DFT results

| compound | space group | system | functional | remark | K_0 [GPa] | experiment |
|---|---|---|---|---|---|---|
| NbTaGe | P4/nmm | - | PET-OMat-S (machine-learned potential) | - | 172 | - |
| TlInMnSnI6 | R3 | - | PET-OMat-S (machine-learned potential) | - | 17 | - |
| Co7Cu | Fm-3m | - | SevenNet-0 (machine-learned potential) | - | 150 | - |
| MgScAg2 | P4/mmm | - | PBEsol | - | 78 | - |
| Ti7MnB8 | Cm | - | PET-OMat-S (machine-learned potential) | - | 183 | - |
| TlHF2 | R-3m | - | N12 | - | 22 | - |
| LuAgSSe | C2/m | - | PET-OMat-S+D3(BJ) (machine-learned potential) | - | 53 | - |
| PuOs2Ge2 | I4/mmm | - | PET-OMat-S (machine-learned potential) | - | 150 | - |
| Pd2InPb3 | Fmm2 | - | r²SCAN | - | 75 | - |
| Mn2Co4Pd | R3m | - | MACE-MPA-0 (machine-learned potential) | - | 138 | - |
| MnPdPt2Ni2 | P2/m | - | PET-OMat-S (machine-learned potential) | - | 82 | - |
| Ru8Cu | I4/mmm | - | PET-OMat-S (machine-learned potential) | - | 264 | - |
| ZrRuFeGe | F-43m | - | vdW-DF-C09 | - | 197 | - |
| PtZn7 | Fm-3m | - | PBEsol | - | 125 | - |
| Sc4CSeS2 | P-1 | - | PET-OMAD-S (machine-learned potential) | - | 109 | - |
| TaPt | Pm-3m | - | EAM (force field) | doubtful: the cell is unstable against strain in DFT | 195 | - |
| LaY4 | Cmmm | - | r²SCAN | - | 35 | - |
| C28H14I2N4 | P-1 | - | PET-MAD-S 1.6+D3(BJ) (machine-learned potential) | doubtful: it relaxed to a cell whose proportions differ from the given one's by over 8% | 11 | - |
| TiPt3Ag2 | Cmmm | - | PET-OMAD-S (machine-learned potential) | - | 186 | - |
| Zr2V2C3N | R-3m | lattice fixed to that of Ti2V2C3N | PBEsol | - | 473 | - |
| Mg2CdZnO4 | Pm | - | PBEsol | - | 121 | - |
| Ni2RuAl4 | R3m | - | MACE-MPA-0 (machine-learned potential) | - | 131 | - |
| ZrSnPt2S8 | C2/m | - | PET-OMat-S (machine-learned potential) | - | 39 | - |
| ZrGeO4 | C2/m | - | SevenNet-0+D3(BJ) (machine-learned potential) | - | 131 | ZrGeO4 (I41/a): bulk modulus = 238 GPa (high-pressure angle-dispersive powder X-ray diffraction) |
| Al5SiS4 | I4/m | - | PET-OMAD-S (machine-learned potential) | - | 60 | - |
| Fe2MnNi5 | Pmmm | - | SevenNet-0 (machine-learned potential) | - | 143 | - |
| La2PdNiBi2 | P-6m2 | - | HSE06 | - | 77 | - |
| SnTiSSe3 | Pm | - | rVV10 | - | 29 | - |
| CdMg4S2Se3 | I-4m2 | - | PBEsol+D3(BJ) | - | 54 | - |
| Sc2TaVO8 | Amm2 | - | SevenNet-0 (machine-learned potential) | - | 73 | - |
| SrCoF6 | R-3m | - | PET-OMat-S (machine-learned potential) | - | 50 | - |
| Ti5Ta4Ir | P4/mmm | - | MACE-MPA-0 (machine-learned potential) | - | 147 | - |